MgGeP2 (space group I-42d)
functional: LDA (VWN)
calculated width of the largest electronic gap close to E_F: 1.327 eV
calculated energy separation between the highest filled and lowest empty states: 1.327 eV
measured: MgGeP2 (sphalerite, F-43m): band gap 2.0 eV

monoclinic O2 Si1 (space group Cc), Sb incorporated on the Si sublattice (site 2 of 2), 1 of 12 replaced
functional: GGA-PBEsol
calculated width of the largest electronic gap close to E_F: 3.283 eV
calculated energy separation between the highest filled and lowest empty states: 0.665 eV
measured: undoped O2 Si1 (phase not stated): band gap 9.0 eV (300 K)

rhombohedral Cd1 Se7 Zn6 (space group R3m)
functional: HSE
calculated width of the largest electronic gap close to E_F: 1.954 eV
calculated energy separation between the highest filled and lowest empty states: 1.954 eV

Hg2Zn2SeTe3 (space group P-4m2)
functional: r²SCAN
calculated width of the largest electronic gap close to E_F: 0.232 eV
calculated energy separation between the highest filled and lowest empty states: 0.232 eV

trigonal C1 Hf2 N4 (space group P-3m1), Bi incorporated on the Hf sublattice, 1 of 8 replaced
functional: HSE
calculated width of the largest electronic gap close to E_F: 2.231 eV
calculated energy separation between the highest filled and lowest empty states: 0.496 eV
total spin magnetic moment of the cell: 1 μB
maximum local spin moment: 0.172 μB

triclinic Cl3 Fe1 (space group P1), Sn incorporated on the Fe sublattice (site 1 of 2), 1 of 8 replaced
functional: DD-r²SCANH
calculated width of the largest electronic gap close to E_F: 1.945 eV
calculated energy separation between the highest filled and lowest empty states: 1.699 eV
total spin magnetic moment of the cell: 4 μB
maximum local spin moment: 4.040 μB

trigonal Pt2 S2 Se4 Sn1 (space group P3m1), neutral S vacancy defect (next to 3 Sn), 36-atom host supercell
functional: r²SCANh
remark: doubtful
calculated width of the largest electronic gap close to E_F: 0.463 eV
calculated energy separation between the highest filled and lowest empty states: 0.463 eV

triclinic ordered InP0.5As0.5 (space group P1), neutral P-on-As antisite defect (site 2 of 2), 32-atom host supercell
functional: HISS
calculated width of the largest electronic gap close to E_F: 1.216 eV
calculated energy separation between the highest filled and lowest empty states: 1.216 eV

orthorhombic B1 Ga1 N1 P1 (space group Pmc21)
functional: PBE0-1/3+SOC
calculated width of the largest electronic gap close to E_F: 2.588 eV
calculated energy separation between the highest filled and lowest empty states: 2.588 eV

PbCdSeTe (space group P1)
functional: r²SCAN50
calculated width of the largest electronic gap close to E_F: 2.892 eV
calculated energy separation between the highest filled and lowest empty states: 2.892 eV

fergusonite YNbO4 (space group C2/c), Si substituting for O (4-fold site), 1 in 16
functional: mBEEF
calculated width of the largest electronic gap close to E_F: 2.109 eV
calculated energy separation between the highest filled and lowest empty states: 0.953 eV
measured: undoped YNbO4 (monoclinic fergusonite, C2/c): band gap 4.55 eV (powder, UV-vis diffuse reflectance)

In1 P1, Sc incorporated on the In sublattice, 1 of 16 replaced
functional: WC
calculated width of the largest electronic gap close to E_F: 0.758 eV
calculated energy separation between the highest filled and lowest empty states: 0.758 eV
measured: undoped In1 P1 (F-43m): band gap 1.3 eV (300 K)

rhombohedral Cd4 Se1 Te6 Zn3 (space group R3m), Sb incorporated on the Te sublattice (site 3 of 6), 1 of 18 replaced
functional: HSE
remark: doubtful
calculated width of the largest electronic gap close to E_F: 0.935 eV

monoclinic Al2 Ca1 O4 (space group P21/m), Cd incorporated on the Ca sublattice, 1 of 4 replaced
functional: DD-r²SCANH
calculated width of the largest electronic gap close to E_F: 7.427 eV
calculated energy separation between the highest filled and lowest empty states: 7.427 eV

triclinic Na1 P1 Se3 (space group P-1), neutral Na vacancy defect, 30-atom host supercell
functional: AM05
calculated width of the largest electronic gap close to E_F: 1.109 eV
calculated energy separation between the highest filled and lowest empty states: 0.000 eV

monoclinic F4 Sr1 Zn1 (space group C2/c), K incorporated on the Sr sublattice, 1 of 4 replaced
functional: RS-DDH
remark: doubtful: the k-mesh, or the interpolation on it, may be too coarse
calculated width of the largest electronic gap close to E_F: 7.979 eV
calculated energy separation between the highest filled and lowest empty states: 0.000 eV

orthorhombic Br5 Sn2 Tl1 (space group Fmmm)
functional: HSE
calculated width of the largest electronic gap close to E_F: 3.085 eV
calculated energy separation between the highest filled and lowest empty states: 3.085 eV

WMo2Se4Te2, sheet
functional: HSE
calculated width of the largest electronic gap close to E_F: 1.750 eV
calculated energy separation between the highest filled and lowest empty states: 1.750 eV

monoclinic Al1 B1 Ga1 P3 (space group Cm), neutral Li interstitial, 36-atom host supercell
functional: HSE
calculated width of the largest electronic gap close to E_F: 1.548 eV
calculated energy separation between the highest filled and lowest empty states: 0.000 eV

3C-AlN, Li incorporated on the Al sublattice, 1 of 27 replaced
functional: r²SCAN+rVV10
calculated width of the largest electronic gap close to E_F: 3.122 eV
calculated energy separation between the highest filled and lowest empty states: 0.000 eV
measured: undoped AlN (zincblende, F-43m): band gap 5.4 eV (298 K)

trigonal Ag2 S2 Sr1 (space group P-3m1), Pb incorporated on the Sr sublattice, 1 of 9 replaced
functional: WC
calculated width of the largest electronic gap close to E_F: 0.905 eV
calculated energy separation between the highest filled and lowest empty states: 0.905 eV

geikielite (MgTiO3) (space group R-3)
functional: LDA+U
calculated width of the largest electronic gap close to E_F: 3.569 eV
calculated energy separation between the highest filled and lowest empty states: 3.569 eV
measured: band gap 3.7 eV (geikielite)

Ni2SiO4 spinel, W incorporated on the Ni sublattice, 12.5% W-doped
functional: GGA-PBEsol
remark: doubtful: the cell isn't fully relaxed
calculated width of the largest electronic gap close to E_F: 0.202 eV
calculated energy separation between the highest filled and lowest empty states: 0.000 eV

trigonal Ga3 In1 P3 Sb1 (space group P3m1)
functional: HSE
calculated width of the largest electronic gap close to E_F: 0.393 eV
calculated energy separation between the highest filled and lowest empty states: 0.393 eV